Computed values

[r2SCAN+rVV10] tetragonal K2MgSnS4 (space group I-42m): volume = 24 Å³/atom
[r2SCAN+rVV10] rhombohedral Ba2LaN2 (space group R-3m): volume = 27 Å³/atom
[r2SCAN] orthorhombic TlNb12WO33 (space group Pmmm): volume = 15 Å³/atom
[r2SCAN] tetragonal Mo6Hg (space group P4/nmm): volume = 17 Å³/atom
[r2SCAN] monoclinic BaSrBiTaO6 (space group Pc): volume = 15 Å³/atom
[r2SCAN+U+rVV10] tetragonal GeWO5 (space group P4/n): volume = 12 Å³/atom
[r2SCAN] tetragonal Fe5AsTe3 (space group P4mm): volume = 21 Å³/atom
[r2SCAN] monoclinic Zr2Mo2C3 (space group C2/m): volume = 13 Å³/atom
[r2SCAN] monoclinic CaSi2S5 (space group C2/m): volume = 27 Å³/atom
[r2SCAN+rVV10] pyrite-type MgSe2 (space group Pa-3): volume = 22 Å³/atom
[r2SCAN] ZrAl (space group P4/mmm): volume = 19 Å³/atom
[r2SCAN] Al8C3N4 (space group R3m): volume = 11 Å³/atom [measured: volume 10.93 Å³/atom (diffraction)]
[r2SCAN] trigonal Hf2ZrOs4Ir2Al2Si (space group P-3m1): volume = 15 Å³/atom
[r2SCAN] OsTeSe (space group P213): volume = 20 Å³/atom
[r2SCAN] orthorhombic RhGeTe (space group Pbca): volume = 20 Å³/atom
[r2SCAN] triclinic Ba3MgNb32O56 (space group P1): volume = 13 Å³/atom